Ga2TeSe (space group R3m) by optB88-vdW (remark: without LO-TO splitting) => maximum zone-center phonon frequency (no LO-TO splitting) 285 cm-1
YAlN2 (yttrium aluminum nitride) (space group R-3m) by PET-MAD-S 1.6 (machine-learned potential) (remark: without LO-TO splitting) => maximum zone-center phonon frequency (no LO-TO splitting) 673 cm-1
Na2MgSe2 (sodium magnesium selenide) (space group Ibam), -2.4% [001] uniaxial strain by DFT-PBEsol (remark: without LO-TO splitting) => maximum zone-center phonon frequency (no LO-TO splitting) 369 cm-1
GeSi3 (space group P-4m2) by PET-OMat-S (machine-learned potential) (remark: without LO-TO splitting) => maximum zone-center phonon frequency (no LO-TO splitting) 480 cm-1; vs experiment: Si0.75Ge0.25 (diamond-type random alloy, Fd-3m): highest zone-centre phonon = 502 cm⁻¹ (film, 300 K, Raman scattering)
AgScTa2O7 (silver scandium tantalum oxide) (space group P4/mmm) by MACE-MPA-0+D3(BJ) (machine-learned potential) (remark: without LO-TO splitting) => maximum zone-center phonon frequency (no LO-TO splitting) 876 cm-1
Ca2ScAsO6 (space group I4/m) by CHGNet 0.3.0+D3(BJ) (machine-learned potential) (remark: without LO-TO splitting) => maximum zone-center phonon frequency (no LO-TO splitting) 828 cm-1
MgAl2HfO6 (space group P4/mmm) by DFT-PBEsol (remark: without LO-TO splitting) => maximum zone-center phonon frequency (no LO-TO splitting) 888 cm-1
In3Al3N4P2 (space group Cm) by PET-OMat-S (machine-learned potential) (remark: without LO-TO splitting) => maximum zone-center phonon frequency (no LO-TO splitting) 706 cm-1
trigonal barium disilicide (space group P-3m1), -1.5% equibiaxial strain in (0001) by revPBE (remark: without LO-TO splitting) => maximum zone-center phonon frequency (no LO-TO splitting) 403 cm-1; vs experiment: BaSi2 (orthorhombic, Pnma): highest zone-centre phonon = 486 cm⁻¹ (film, Raman microscopy)
MgCdPCl (space group Pmm2) by DFT-PBE (remark: without LO-TO splitting) => maximum zone-center phonon frequency (no LO-TO splitting) 385 cm-1
RbYOTe (space group Pmm2), -2.25% equibiaxial strain in (001) by DFT-PBEsol (remark: without LO-TO splitting) => maximum zone-center phonon frequency (no LO-TO splitting) 415 cm-1
TiLi3 (space group Pm-3m) by WC (remark: without LO-TO splitting) => maximum zone-center phonon frequency (no LO-TO splitting) 402 cm-1
ordered Zr0.5Ti0.5NI (space group Pmm2) by PBE+D3(BJ) (remark: without LO-TO splitting) => maximum zone-center phonon frequency (no LO-TO splitting) 653 cm-1
LaCuNCl (space group R3m) by PET-MAD-S 1.6 (machine-learned potential) (remark: without LO-TO splitting) => maximum zone-center phonon frequency (no LO-TO splitting) 672 cm-1
Mg2ZnO3 (magnesium zinc oxide) (space group I4/mmm), +4.5% [001]/[110] shear strain by DFT-PBEsol (remark: without LO-TO splitting) => maximum zone-center phonon frequency (no LO-TO splitting) 558 cm-1
LiScS2 (lithium scandium sulfide) (space group R-3m) by DFT-PBE (remark: without LO-TO splitting) => maximum zone-center phonon frequency (no LO-TO splitting) 367 cm-1
CoNi3GeSi3 (space group Pm) by SevenNet-l3i5 (machine-learned potential) (remark: without LO-TO splitting) => maximum zone-center phonon frequency (no LO-TO splitting) 374 cm-1
argutite (germanium dioxide), biaxially strained by +1% in the (001) plane, cell otherwise fixed by DFT-PBEsol (remark: without LO-TO splitting) => maximum zone-center phonon frequency (no LO-TO splitting) 792 cm-1; vs experiment: unstrained GeO2 (rutile-type, P42/mnm): highest zone-centre phonon = 873 cm⁻¹ (300 K, micro-Raman spectroscopy)
intermetallic TiW (space group Pm-3m), -0.5% equibiaxial strain in (001) by EAM (force field) (remark: without LO-TO splitting) => maximum zone-center phonon frequency (no LO-TO splitting) 256 cm-1
La5N4As (space group C2/m) by PET-MAD-S 1.6 (machine-learned potential) (remark: without LO-TO splitting) => maximum zone-center phonon frequency (no LO-TO splitting) 403 cm-1
hcp cadmium (space group P63/mmc) by DFT (LDA) (remark: without LO-TO splitting) => maximum zone-center phonon frequency (no LO-TO splitting) 118 cm-1
ScAl2BAs4 (space group P3m1) by PET-MAD-S 1.6 (machine-learned potential) (remark: without LO-TO splitting) => maximum zone-center phonon frequency (no LO-TO splitting) 600 cm-1
ordered GeZr0.5Hf0.5O3 (space group P4/mmm) by DFT-PBE (remark: without LO-TO splitting) => maximum zone-center phonon frequency (no LO-TO splitting) 780 cm-1
GeTi2O6 (space group C2) by MACE-MPA-0+D3(BJ) (machine-learned potential) (remark: without LO-TO splitting) => maximum zone-center phonon frequency (no LO-TO splitting) 872 cm-1